First-principles data

PET-OMat-S (machine-learned potential) gives ScVAlC [P-6m2] (-3% uniaxial strain along [11-20]) a strain energy E$_s$ of 7.417 meV/atom and a σ (uniaxial, tension positive) of -5.552 GPa.
PET-OMAD-S (machine-learned potential) predicts that ordered Ge$_{0.25}$Sn$_{0.75}$O$_2$ [#65] has an atomic volume of 11.5 A^3/atom.
DFT-PBEsol predicts that AsIn$_3$P$_2$ [#9] (+1% uniaxial strain along [001], other dimensions held) has a strain energy E$_s$ of 0.768 meV/atom and a σ (uniaxial, tension positive) of 1.084 GPa.
In the lab, MoP (P-6m2) shows a volume of 14.35 Å³/atom (diffraction). WC predicts that hexagonal molybdenum phosphide has an atomic volume of 14.2 A^3/atom.
LAK predicts that Al$_2$LaLuO$_6$ [#123] (remark: doubtful) has a directional harmonic mean hole mass ⟨1/m$_h$*⟩⁻¹ of 0.886 m0.
DFT-PBE gives MoP$_4$TaV$_2$ [#187] a near-Fermi-level density of states (DOS, window half-width ≈ 0.4 eV) of 0.417 states/eV per atom.
In the lab, ReSiTa (orthorhombic TiFeSi-type, Ima2) shows a = 7.002, b = 11.614, c = 6.605 Å (diffraction, on the paper's own axes). DFT-r2SCAN predicts that ReSiTa [#46] (+1.5% biaxial strain in the (100) plane) has a length of lattice vector a of 6.859 Å, a cell length b of 11.69 Å, a cell parameter along the c axis of 6.774 Å, a mass per unit volume of 14.50 g/cc, an average nearest-neighbor distance ⟨d$_{NN}$⟩ of 2.533 Å and a shortest Re nearest-neighbour distance of 2.419 Å.
DFT-r2SCAN predicts that As$_3$Sb [#6] (remark: doubtful: it relaxed to a cell whose proportions differ from the given one's by over 8%) has an atomic volume of 25.4 A^3/atom.
DFT-PBE predicts that AuCl$_3$CsCu [#40] (-0.8% uniaxial strain along [100]) has an atomic volume of 31.8 A^3/atom.
DFT (LDA) gives ordered Hf$_{0.25}$Ti$_{0.75}$Si$_2$ [#21] (+2% biaxial strain in the (001) plane, other dimensions held) a near-Fermi-level density of states (DOS, window half-width ≈ 0.4 eV) of 0.360 states/eV per atom, a strain energy E$_s$ of 13.04 meV/atom and an average in-plane normal stress (+ tensile, − compressive) of 7.443 GPa.
HSE06@PBE gives ordered GaSe$_{0.875}$S$_{0.125}$ [#8] (+2.25% shear strain between [100] and [010]) a calculated band gap E$_g$ of 1.56 eV.
PBE+D3(BJ) gives Zr2Se3S [Cm] (+1% biaxial strain in the (100) plane) (remark: doubtful: the gap is so narrow that the bands may be inverted) a m$_e$* of 0.48 m0.
SevenNet-l3i5 (machine-learned potential) gives AlO$_7$Si$_2$Y [#5] a bulk modulus B of 153 GPa.
MACE-MPA-0 (machine-learned potential) predicts that HfO$_6$SrTi$_2$ [#123] has an E$_{form}$ of -2.88 eV/atom.
rVV10 gives Al2B2N3As [Pmm2] (at 6 GPa) a length of lattice vector a of 3.013 Å, a cell length b of 6.215 Å, a cell parameter along the c axis of 5.293 Å, a mass per unit volume of 3.226 g/cc, an average nearest-neighbor distance ⟨d$_{NN}$⟩ of 1.685 Å and a shortest As nearest-neighbour distance of 1.911 Å.
Experiment gives unstrained AuITe2 (Pmma) a volume of 30.24 Å³/atom (diffraction). PET-OMat-S (machine-learned potential) gives AuITe$_2$ [#51] (-2.4% biaxial strain in the (001) plane) an atomic volume of 31.4 A^3/atom.